Computed values

r²SCAN predicts that lanthanum incorporated on the barium sublattice (La_Ba) (14-fold site) in Ba-Bi compound Ba₅Bi₃ (No. 193) (1 in every 20 substituted) has a unit-cell edge length a of 10.20 Å, a length of lattice vector c of 7.970 Å, a mean distance between the dopant and its 14 nearest neighbours of 3.964 Å and a change in average atomic volume of -1.337 %.
r²SCAN predicts that the Ti-Mo-Au compound Ti₂MoAu (No. 123) has a unit-cell edge length a of 3.227 Å, a length of lattice vector c of 6.239 Å, a density of 9.934 g/cm³, an avg. NN distance r_NN of 2.732 Å and a shortest interatomic distance d_min of 2.698 Å.
r²SCAN predicts that InGa5N5Sb (P3m1) has a unit-cell edge length a of 3.234 Å and a length of lattice vector c of 19.75 Å.
r²SCAN predicts that TiTa2WN4 (P3m1) has a unit-cell edge length a of 2.903 Å and a length of lattice vector c of 11.36 Å.
r²SCAN gives SrMgPdGe₂ (strontium magnesium palladium germanide) (No. 119) a unit-cell edge length a of 4.318 Å and a length of lattice vector c of 11.15 Å.
r²SCAN gives P substituting for As (next to 6 Cr and 3 Pd) in CrPdAs (P-62m) (16.7% P) a unit-cell edge length a of 6.585 Å, a length of lattice vector c of 3.672 Å, a mean distance between the dopant and its 9 nearest neighbours of 2.495 Å and a change in average atomic volume of -1.621 %.
PBEsol gives zirconium incorporated on the vanadium sublattice (Zr_V) in VCoAs (vanadium cobalt arsenide) (No. 62) (1 in every 8 substituted) a unit-cell edge length a of 5.990 Å, a cell length b of 3.681 Å, a length of lattice vector c of 6.889 Å, a mean distance between the dopant and its 15 nearest neighbours of 2.842 Å and a change in average atomic volume of 2.526 %.
r²SCAN gives Re substituting for Cr in C11b Cr2Al (I4/mmm) (1 in 18) a unit-cell edge length a of 2.938 Å, a length of lattice vector c of 8.672 Å, a mean distance between the dopant and its 4 nearest neighbours of 2.443 Å and a change in average atomic volume of 1.041 %.
In the lab, Na2AuBi (Cmcm) shows a = 9.447 Å (single crystal, single-crystal X-ray diffraction, on the paper's own axes). r²SCAN predicts that the Na-Au-Bi compound Na₂AuBi (No. 63) has a unit-cell edge length a of 9.410 Å, a cell length b of 7.669 Å and a length of lattice vector c of 5.908 Å.
HSE06 predicts that Pb₇S₃Se₄ (No. 12) has a unit-cell edge length a of 18.75 Å, a cell length b of 4.304 Å, a length of lattice vector c of 10.54 Å, a density of 7.845 g/cm³, an avg. NN distance r_NN of 3.016 Å and a cell angle beta (conventional cell) of 112.0 deg.
r²SCAN predicts that lithium incorporated on the tin sublattice (Li_Sn) in rutile tin dioxide (1 in every 8 substituted) has a unit-cell edge length a of 4.777 Å, a length of lattice vector c of 3.205 Å, a mean distance between the dopant and its 6 nearest neighbours of 2.098 Å and a change in average atomic volume of 0.389 %.
r²SCAN gives P substituting for S (next to 5 Cd and 1 Sn) in Cd3SnS4 (P4/mmm) (1 in 16) a unit-cell edge length a of 3.916 Å, a length of lattice vector c of 11.04 Å, a mean distance between the dopant and its 6 nearest neighbours of 2.698 Å and a change in average atomic volume of -0.495 %.